compound, space group, case, functional, V/N [Å^3/atom], measured
orthorhombic GaCdSbS, No. 24, -, r2SCAN, 27, -
Sc4CON2, R-3m, -, r2SCAN, 12, -
trigonal Sn3PtS8, No. 164, -, HSE06+D3, 21, -
orthorhombic MnCrV2Si, No. 19, -, r2SCAN, 13, -
orthorhombic InZnKAs2, No. 62, -, HSE06+D3, 24, -
WC-type osmium monoboride, -, nonmagnetic calculation, r2SCAN, 10, -
cubic NbTa, No. 221, -, r2SCAN, 18, -
monoclinic TiAl2MgN4, No. 7, -, r2SCAN, 11, -
rhombohedral MoSnIn2S2, No. 166, -, r²SCAN+rVV10, 22, -
Na2MnGeF6, R3, -, r²SCAN+U, 14, -
alpha-titanium nitride bromide, No. 59, -, rev-vdW-DF2, 18, volume 18.26 Å³/atom (diffraction)
AgCrP2S6, P-31c, -, r2SCAN, 21, "AgCrP2S6 (P2/c): volume 20.25 Å³/atom (293 K, diffraction)"